Computed values

## NiS [P4/nmm], at 2 GPa
AM05 results
theoretical band gap: 0.00 eV
measured: NiS (hexagonal NiAs-type, low-temperature phase, P63/mmc) at ambient pressure: band gap 0.15 eV (single crystal, optical reflectivity)

## HfSiO4 [Cmmm], ε_biax = -1.2% in the (001) plane
HSE06 results
theoretical band gap: 3.54 eV
measured: unstrained HfSiO4 (amorphous): band gap 6.0 eV

## Hg6PAs3 [R-3m], same cell size and shape as Cd6PAs3
PBEsol results
theoretical band gap: 0.00 eV

## anatase HfO2, applied [110]–[001] shear of +2.4%
HSE06@PBE results
theoretical band gap: 6.30 eV
measured: unstrained HfO2 (P21/c): band gap 5.9 eV

## HfTi3O8 [Cm]
HSE06 results
theoretical band gap: 4.41 eV

## hexagonal WC [P-6m2], +3.6% shear strain between [1-100] and [11-20]
rev-vdW-DF2 results
theoretical band gap: 0.00 eV
measured: unstrained WC (P-6m2): band gap 0 eV (a metal, no gap)

## AlInAs2 [P3m1]
HSEsol results
theoretical band gap: 0.00 eV

## Zn2PI [R3m], at 0.5 GPa
HSE06@PBE results
theoretical band gap: 1.84 eV

## WSTe [Pm], -1% biaxial strain in the (001) plane
PBE0@PBE results
theoretical band gap: 1.78 eV

## SbGa2As3 [P3m1]
HSE03 results
theoretical band gap: 0.00 eV

## cubic CsSnBr3 [Pm-3m]
LDA results
theoretical band gap: 0.24 eV

## KNbO3 [Amm2], -2.25% biaxial strain in the (100) plane
PBE0 results
theoretical band gap: 3.74 eV

## Ru3NiSi8 [Cmmm], at a pressure of 5 GPa
optB88-vdW results
theoretical band gap: 0.00 eV

## Mg2AsBr [R3m], at 2 GPa
revTPSS results
theoretical band gap: 0.36 eV

## tetragonal PbTiO3 [P4mm], +1.6% uniaxial strain along [001]
HSE06 results
theoretical band gap: 3.24 eV

## InGaO3 [R32]
PBE results
theoretical band gap: 1.38 eV
measured: InGaO3 (β-Ga2O3 type, C2/m): band gap 3.3 eV (approximate)